Calculated properties

Compound & Symmetry & Case & Method & Remark & Result & measured \\
\hline
AgCuAl & Imma, no. 74 & - & r2SCAN & - & density of states within about 0.2 eV of the Fermi energy 0.211 states/eV per atom & - \\
GaAlBP3 & Imm2 & on the lattice of InAlBP3 & HSE06 & - & computed bandgap energy 1.8 eV & - \\
Cu2HgSnSTe3 & Cm & - & HSE06 & doubtful & computed bandgap energy 0.4 eV & - \\
Cd$_2$CrAl$_3$O$_8$ & R$\bar{3}$m, no. 166 & - & PBEsol & - & average volume per atom 11 Å³/atom & - \\
CaGeTe$_2$ & Fd$\bar{3}$m, no. 227 & - & PBEsol & - & median optical transition energy E$_{med}$ 3.160 eV & - \\
Mn$_2$FeCoNi$_2$ & P3m1, no. 156 & - & SOGGA & - & net magnetization 2.1 μB per atom & - \\
Zr$_2$AlC MAX phase & - & - & r2SCAN & - & theoretical density 5.286 g/cc; ⟨d$_{NN}$⟩ 2.486 angstrom; a-axis lattice constant 3.319 angstrom; unit-cell edge length c 14.58 angstrom; Al-site bond length averaged over the 6 nearest neighbours 3.056 angstrom & density = 5.3 g/cm³ (theoretical density from lattice parameters), a = 3.324, c = 14.571 Å (polycrystal, XRD) \\
La8Pt2Se2TeS3 & C2/m & -1.5% biaxial strain in the (100) plane & r2SCAN & - & average volume per atom 28 Å³/atom & - \\
V$_2$CrMo$_3$Mn$_6$ & I4mm, no. 107 & at 4.5 GPa & PBEsol & - & average volume per atom 12 Å³/atom & - \\
TiNi3Al5 & Imm2 & - & WC & doubtful: it includes the strain energy of another functional's geometry & E$_f$ -0.4 eV/atom & - \\
ZrTaFe7 & Cm & - & PBEsol & - & Ta-site bond length averaged over the 16 nearest neighbours 2.850 angstrom & - \\
MnRhCoAl & P$\bar{4}$3m, no. 215 & - & MACE-MPA-0 (machine-learned potential) & - & v$_t$ (polycrystal) 3.403 km s⁻¹; Debye temperature from elastic constants 481.7 K & - \\